Simulation summary

WC run on TaTiMo5Pd (space group Immm) finished: computed band gap = 0.00 eV
HSE06 run on Sc₂Ge₂O₅ (space group P-3m1) finished: computed band gap = 1.59 eV
PBEsol run on Ti₂InSi (space group P4/mmm), on the lattice of Ti2InGa finished: computed band gap = 0.00 eV
HSE06 run on CaN₆ (space group P2₁/m) finished: computed band gap = 4.72 eV
LDA run on B5N3As2 (space group Cm) (remark: doubtful: the gap is so narrow that the bands may be crossed or inverted) finished: computed band gap = 0.03 eV
r2SCAN run on Ni₁₂AlP₃ (space group P4/mmm), -1.6% biaxial strain in the (100) plane finished: computed band gap = 0.00 eV
HSEsol run on HfSn₂S₄Se₂ (space group C2/m) finished: computed band gap = 1.18 eV
r2SCAN run on chalcopyrite-type CuPN₂, +1.6% biaxial strain in the (100) plane finished: computed band gap = 2.16 eV
HSEsol run on Zr₂Ta₃Cr (space group R-3m), +2.4% uniaxial strain along [1-100] finished: computed band gap = 0.00 eV
MS2 run on Ba2LaTaO6 (space group Pmm2) finished: computed band gap = 3.32 eV
HSE06 run on IrPb (space group P6₃/mmc) finished: computed band gap = 0.00 eV
HSE06 run on Sn₃SeTe₂ (space group C2/c), on the lattice of Pb3SeTe2 finished: computed band gap = 0.32 eV
HSE06 run on Ta3Ag (space group Pm-3n) finished: computed band gap = 0.00 eV
GAM run on TiRe₃S₄Se₄ (space group P3m1) finished: computed band gap = 0.00 eV
PBE0-1/3 run on LiLuNiPb (space group F-43m) finished: computed band gap = 0.99 eV
r2SCAN run on Mn₂FeGe₃ (space group Cmmm) finished: computed band gap = 0.00 eV
HSE06 run on RbCrSe₂ (space group R-3m), on the lattice of CsCrSe2 finished: computed band gap = 1.63 eV
EV93 run on Fe3Ir2Pt4Ni3 (space group P2/m), on the lattice of Fe3Co2Pt4Ni3 finished: computed band gap = 0.00 eV
HSE06+D3(BJ) run on C₁₆H₁₀ZnN₄S₄ (space group C2) finished: computed band gap = 3.55 eV
PBEsol run on BaAuP (space group P-6m2), +1.5% uniaxial strain along [0001], other dimensions held finished: computed band gap = 0.00 eV
GW (G₀W₀@r2SCAN) run on Ba₃ZrTi₂O₉ (space group Amm2), at 3 GPa finished: computed band gap = 3.59 eV
revTPSS run on Ruddlesden-Popper Sr₂SnO₄ (space group I4/mmm) finished: computed band gap = 2.87 eV; vs experiment: Sr2SnO4 (Cmce): optical gap 4.6 eV (roughly, at an unstated temperature, by optical absorption)
HSE06 run on Ag₃AlS₄ (space group Pmm2) finished: computed band gap = 0.00 eV
PBEsol+SOC run on Rb₃OsSe₄ (space group I4/mmm) finished: computed band gap = 0.00 eV